{"compound": "Zn4SSeTe2", "space_group": "Cm", "method": "HSE", "formation enthalpy [eV per atom]": -0.72}
{"compound": "AuAl", "space_group": "Pm-3m", "measured": "AuAl (phase not stated): formation enthalpy = -77.4 kJ/mol (assumed ordered)", "method": "MS1", "formation enthalpy [eV per atom]": -0.43}
{"compound": "Ta2NbWGe2Si6", "space_group": "I4mm", "method": "r2SCAN+SOC", "formation enthalpy [eV per atom]": -0.29}
{"compound": "LuYInGa", "space_group": "P4mm", "method": "HSE", "remark": "doubtful: it includes the strain energy of another functional's geometry", "formation enthalpy [eV per atom]": -0.57}
{"compound": "Ba2MgS2I2", "space_group": "I4/mmm", "method": "GGA-PBEsol", "formation enthalpy [eV per atom]": -1.93}
{"compound": "WAg3", "space_group": "Pmmm", "method": "GGA-PBEsol", "formation enthalpy [eV per atom]": 0.55}
{"compound": "Sr2PdH4", "space_group": "I4/mmm", "method": "r²SCAN", "formation enthalpy [eV per atom]": -0.63}
{"compound": "lithium tetraselenophosphate", "space_group": "I-42m", "method": "r²SCAN", "formation enthalpy [eV per atom]": -0.89}
{"compound": "In5AlN5As", "space_group": "P3m1", "method": "vdW-DF", "remark": "doubtful: it includes the strain energy of another functional's geometry", "formation enthalpy [eV per atom]": -0.10}
{"compound": "TaV5Sn6", "space_group": "Immm", "method": "GAM", "remark": "doubtful: it includes the strain energy of another functional's geometry", "formation enthalpy [eV per atom]": 0.12}
{"compound": "Cr4Ga", "space_group": "I4/m", "method": "r²SCAN", "formation enthalpy [eV per atom]": 0.19}
{"compound": "BaPb2S3", "space_group": "Immm", "method": "BLYP", "formation enthalpy [eV per atom]": -1.32}
{"compound": "CdGeBr6", "space_group": "R-3", "method": "HSE", "formation enthalpy [eV per atom]": -0.63}
{"compound": "HfZrCu2", "space_group": "P4mm", "method": "r²SCAN", "formation enthalpy [eV per atom]": -0.14}
{"compound": "InGa5P4As2", "space_group": "P1", "method": "HSE", "formation enthalpy [eV per atom]": -0.46}
{"compound": "AgNi", "space_group": "Pm-3m", "method": "PET-OMat-S (machine-learned potential)", "formation enthalpy [eV per atom]": 0.30}
{"compound": "CoMoN2", "space_group": "P63mc", "method": "AM05", "remark": "doubtful: it includes the strain energy of another functional's geometry", "formation enthalpy [eV per atom]": -0.35}
{"compound": "Hf2TiSnC4", "space_group": "P3m1", "method": "AM05", "remark": "doubtful: it includes the strain energy of another functional's geometry", "formation enthalpy [eV per atom]": 0.02}
{"compound": "AlB2-type niobium diboride", "space_group": "P6/mmm", "measured": "formation enthalpy = -219 kJ/mol (298 K, calorimetry)", "method": "r²SCAN", "formation enthalpy [eV per atom]": -0.76}
{"compound": "In2GaAlP4", "space_group": "R3m", "method": "WC", "remark": "doubtful: it includes the strain energy of another functional's geometry", "formation enthalpy [eV per atom]": -0.32}
{"compound": "SrNbSbO6", "space_group": "Cm", "method": "GGA-PBEsol", "formation enthalpy [eV per atom]": -2.35}
{"compound": "BeZn2O3", "space_group": "Imm2", "method": "SCAN+rVV10", "formation enthalpy [eV per atom]": -2.09}
{"compound": "Sn2Si2Ge3C", "space_group": "Cmm2", "method": "MS2", "remark": "doubtful: it includes the strain energy of another functional's geometry", "formation enthalpy [eV per atom]": 0.35}
{"compound": "YScCu2", "space_group": "P4/mmm", "method": "HSE", "formation enthalpy [eV per atom]": -0.26}